First-principles data

| compound | symmetry | system | theory | remark | result | measured |
|---|---|---|---|---|---|---|
| AgAl₅NiRh | P3m1, No. 156 | - | mBEEF | - | volume 15.0 Å³/atom | - |
| quaternary Heusler CoFeGaMn | F-43m, No. 216 | biaxially strained by +0.75% in the (001) plane | GGA-PBEsol | - | density of states within about 0.2 eV of the Fermi level 1.007 states/eV per atom; mean Fermi velocity 1.042 10⁵ m/s; spin polarisation near the Fermi level 90.68 %; largest spin moment on one atom 2.432 μB; energy relative to the unstrained cell 0.164 meV/atom; mean in-plane stress, positive in tension 0.779 GPa | - |
| RbNa2Ag3P2 | R-3m | - | WC | - | calculated smallest direct gap 0.564 eV | - |
| KAlTe2 | Cccm | - | SevenNet-l3i5+D3(BJ) (machine-learned potential) | - | elastic Debye temperature 121.7 K | - |
| Ag₃Au₂Sc₂ | C2/m, No. 12 | at the lattice parameters of Sc₂Au₂Zn₃ | LDA | - | density of states within about 0.2 eV of the Fermi level 0.703 states/eV per atom | - |
| C₉H₅N | P-1, No. 2 | at p = 1.5 GPa | PET-OMat-S+D3(BJ) (machine-learned potential) | - | volume 9.9 Å³/atom | C9H5N (P-1) at ambient pressure: volume = 11.57 Å³/atom (173 K, diffraction) |
| Ge₄Ir₅RuTa₂ | I4/mmm, No. 139 | biaxially strained by +1.6% in the (001) plane | PET-MAD-S 1.6 (machine-learned potential) | - | volume 14.9 Å³/atom | - |
| AsInPbSe | R3m, No. 160 | at the lattice parameters of CdInAsSe | HSE | - | calculated band gap 0.00 eV | - |
| Cd₂Pb₂SSe₃ | Cm, No. 8 | at p = 4.5 GPa | PET-MAD-S 1.6+D3(BJ) (machine-learned potential) | - | volume 23.3 Å³/atom | - |
| Cu₇Hg | Fm-3m, No. 225 | - | GGA-PBEsol | - | density of states within about 0.2 eV of the Fermi level 0.309 states/eV per atom; shear modulus (Hill average) 38.79 GPa; Young's modulus (Hill average) 107.3 GPa; elastic constant C11 176.4 GPa; elastic constant C12 140.3 GPa; elastic constant C44 64.34 GPa | - |
| CoCuSnTe₄ | Imma, No. 74 | - | r²SCAN+rVV10 | - | volume 25.7 Å³/atom | - |
| Co4Au5 | I4/mmm | - | EAM (force field) | doubtful: it relaxed to a cell whose proportions differ from the given one's by over 8% | volume 14.4 Å³/atom | - |